Computed values

compound & symmetry & system & method & remark & result & observed \\
\hline
cubic N1 Pr1 & No. 225 & +1% (001) biaxial strain, out-of-plane dimension fixed & DFT (LDA) & - & DOS within ~0.2 eV of E$_{F}$ 3.893 states/eV per atom; mean carrier speed at the Fermi energy 0.606 10⁵ m/s; DOS spin polarization near E$_{F}$ 93.06 %; highest spin magnetic moment among all atomic sites 1.698 μB & - \\
gamma-Si$_{3}$N$_{4}$ & - & - & DFT (LDA) & doubtful: it includes the strain energy of another functional's geometry & ΔE (vs. P63/m phase) 69.42 meV per atom & - \\
orthorhombic Hg1 Pb2 S3 & No. 71 & - & DFT (LDA) & without LO-TO splitting & ω$_{max}$(Γ) 230 cm-1 & - \\
SrCaCu2Se4 & P4/mmm & - & DFT-PBE & - & DOS within ~0.2 eV of E$_{F}$ 0.312 states/eV per atom & - \\
anatase TiO$_{2}$ & No. 141 & under 10 GPa pressure & DFT-PBE & - & enthalpy with the P21/c phase taken as zero 43.28 meV per atom & - \\
monoclinic Cu1 Ga1 O8 W2 & No. 3 & +1.5% shear, axes [001] and [010] & DFT-HSE06 & - & theoretical energy band gap 1.37 eV & - \\
monoclinic Cu1 In2 Sn2 & No. 15 & -3% strain applied along the [010] axis & DFT-PBEsol & - & lattice parameter a 6.319 Å; lattice parameter b 11.44 Å; c-axis lattice parameter 6.257 Å; ρ 7.797 g/cc; mean nearest-neighbour distance 2.710 Å; shortest Sn–neighbor distance in the first coordination shell 2.687 Å & - \\
rhombohedral Al3 Ni2 & No. 166 & - & DFT-PBEsol & - & DOS within ~0.2 eV of E$_{F}$ 0.613 states/eV per atom & - \\
trigonal Se3 Te1 W2 & No. 156 & uniaxial [11-20] strain of -3%, laterally clamped & HSE06@PBE & - & theoretical energy band gap 1.25 eV & - \\
tetragonal Ni3 Pt1 Si8 & No. 123 & - & SevenNet-l3i5 (machine-learned potential) & - & formation energy from the elements -0.39 eV atom⁻¹ & - \\
zinc-blende SnGe & - & (110) in-plane biaxial strain of -1.5% & PET-OMat-S (machine-learned potential) & - & average volume per atom 29.4 Å^3/atom & - \\
hexagonal C2 Nb1 Ta1 & No. 187 & +3% strain applied along the [11-20] axis & DFT-PBE & - & c-axis lattice parameter 4.432 Å; ρ 9.350 g/cc; mean nearest-neighbour distance 2.139 Å; shortest Nb–neighbor distance in the first coordination shell 2.140 Å; first-shell Nb bond distance (max.) 2.216 Å; average lateral strain -1.367 % & - \\
PdCd3 & Pm-3m & - & r²SCAN+rVV10 & doubtful & mean carrier speed at the Fermi energy 12.82 10⁵ m/s & - \\
hexagonal Ga1 Se1 & No. 194 & from an initial WZ structure & r²SCAN+D3(BJ) & - & average volume per atom 24.1 Å^3/atom & Ga1 Se1 (P-6m2): volume 24.14 Å³/atom (diffraction) \\
trigonal Ge2 Sb1 Te5 V1 & No. 156 & (0001) in-plane biaxial strain of +1.6% & rev-vdW-DF2 & - & lattice strain Δd/d$_{0}$ of the (0001) planes -1.422 % & - \\
orthorhombic Ag1 Nb3 Pt1 W3 & No. 47 & - & r²SCAN+SOC & - & DOS within ~0.2 eV of E$_{F}$ 0.908 states/eV per atom & - \\
monoclinic Pt1 Se4 Ta1 & No. 10 & - & DFT (LDA) & - & DOS within ~0.2 eV of E$_{F}$ 0.563 states/eV per atom & - \\
rhombohedral S1 Se1 Sn2 & No. 166 & - & DFT-PBE & - & K$_{0}$ 51 GPa & - \\
Ca3PbF8 & Cmmm & +3% biaxial strain in the (001) plane & DFT-PBEsol & - & average volume per atom 14.8 Å^3/atom & - \\
monoclinic Hf2 Si4 Ti1 Zr1 & No. 6 & - & DFT-PBEsol & - & formation energy from the elements -0.90 eV atom⁻¹ & - \\
HfTa3NbC5 & I4mm & -0.75% biaxial strain in the (100) plane & SevenNet-l3i5 (machine-learned potential) & - & ΔE vs. the undeformed cell 2.245 meV per atom; mean in-plane normal stress in the tension-positive convention -4.184 GPa & - \\
hexagonal Lu1 Mn1 Si3 & No. 194 & - & DFT-PBE & - & highest spin magnetic moment among all atomic sites 1.220 μB & - \\
bridgmanite (MgSiO$_{3}$) & No. 62 & +0.75% strain applied along the [100] axis & DFT-PBEsol & - & CBM effective mass 0.43 m₀ & - \\
orthorhombic Ge3 Ir5 Ni1 Si3 & No. 44 & lattice fixed to that of Co$_{5}$NiGe$_{3}$Si$_{3}$ & WC & - & DOS within ~0.4 eV of E$_{F}$ 0.519 states/eV per atom & - \\